First-principles data

- K₄NaAgCl₆ in Cmmm, +3.38% shear, axes [010] and [001]: MACE-MPA-0+D3(BJ) (machine-learned potential) energy difference ΔE with respect to the unstrained lattice 0.624 meV per atom, stress in shear 0.216 GPa
- alpha-LaB₃O₆, (001) biaxial strain, ε = -1.2%: PBEsol length of lattice vector a 9.765 angstrom, b-axis lattice constant 8.048 angstrom, cell length c 6.466 angstrom, density 4.312 g cm⁻³, ⟨dNN⟩ 1.478 angstrom, distance from oxygen to the closest atom in its first coordination shell 1.333 angstrom [experimental value: LaB3O6 (C2/c): b = 8.172 Å (structure refinement in I2/c, on the paper's own axes); unstrained LaB3O6 (monoclinic, C2/c): density 4.18 g/cm³ (single crystal)]
- Li₂BiNbO₆ in R3: HSE06@PBE computed minimum direct band gap 3.260 eV
- SiP2O7 in P63/m: PBEsol lowest zone-centre optic mode frequency (negative when imaginary) 95.30 cm-1
- Y₂Mn₂AlSb in Amm2: PBE density of states within about 0.2 eV of the Fermi energy 1.240 states/eV per atom, spin polarisation in the vicinity of the Fermi level -25.94 %, highest spin moment of any atom 2.780 μB
- Ca₂NH in P3̄m1, under uniaxial strain of -1% in the [0001] direction: PBE computed minimum direct band gap 1.859 eV
- Mg₄NiZnGe₂ in P3̄m1: PBE formation enthalpy -0.07 eV/atom
- ordered PbTe₀.₅Se₀.₅, nanosheet: HSE06@PBE (remark: doubtful) ionisation energy 4.61 eV
- ordered ZnSe₀.₅Te₀.₅ in P3m1: Stillinger-Weber (force field) lowest zone-centre optic mode frequency (negative when imaginary) 76.19 cm-1
- ordered PtSi₀.₅Ge₀.₅ in Pmc2₁, constrained to the Ni₂SiGe lattice: r2SCAN density of states within about 0.2 eV of the Fermi energy 0.186 states/eV per atom
- layered LiNiO₂, +3.6% biaxial strain in (0001), no Poisson relaxation: PBEsol total magnetic moment per atom 0.25 μ_B/atom
- β-BiI in C2/m, +3% uniaxial strain along [100]: HSE06@PBE computed energy gap 1.05 eV [experimental value: unstrained BiI (C2/m): band gap 0.09 eV (ARPES)]
- CaTlBi in F4̄3m: PBE+D3 lowest zone-centre optic mode frequency (negative when imaginary) 78.55 cm-1
- ZrSi₄C₅ in R3m: r²SCAN+D3(BJ) atomic volume 11.4 Å^3/atom
- ScCu2AlO4 in P-3m1, on the lattice of ScCu2GaO4: PBEsol lowest zone-centre optic mode frequency (negative when imaginary) 60.99 cm-1, ⟨ε∞⟩ 5.755, direction-averaged n(0) 2.399, Δn (ne − no) -0.224
- SrZnRuO₄ in I4mm: HSE06 computed energy gap 0.00 eV
- NiAs-type NiS, (0001) biaxial strain, ε = +3.6%: r2SCAN atomic volume 13.7 Å^3/atom [experimental value: unstrained NiS (P63/mmc): volume 13.60 Å³/atom (diffraction)]
- cubic perovskite CaSnO₃ in Pm3̄m: r2SCAN (remark: doubtful) orientationally averaged effective hole mass (harmonic average) 1.034 m_0
- LaZnSn in Ima2, under uniaxial strain of -1.6% in the [010] direction: PBEsol largest Zn–ligand distance in the first coordination shell 2.657 angstrom
- Sn in Ia-3, +1% uniaxial strain along [001]: PET-MAD-S 1.6 (machine-learned potential) energy difference ΔE with respect to the unstrained lattice 0.571 meV per atom, uniaxial normal stress (compression negative) 0.559 GPa
- 3C-SiC in F4̄3m, under uniaxial strain of -1% in the [001] direction: HSE06@PBE computed energy gap 2.13 eV [experimental value: unstrained SiC (3C, F-43m): band gap 2.2 eV (298 K)]
- CdBe2N2 in P-3m1, on the lattice of MgBe2N2: LDA ⟨ε∞⟩ 6.126, direction-averaged n(0) 2.475, Δn (ne − no) 0.224
- ordered Mg₀.₇₅Zn₀.₂₅S in P6̄m2: PBEsol atomic volume 20.4 Å^3/atom
- HfCu₃O₄ in P2/m, at a pressure of 1.5 GPa: SCAN highest spin moment of any atom 0.642 μB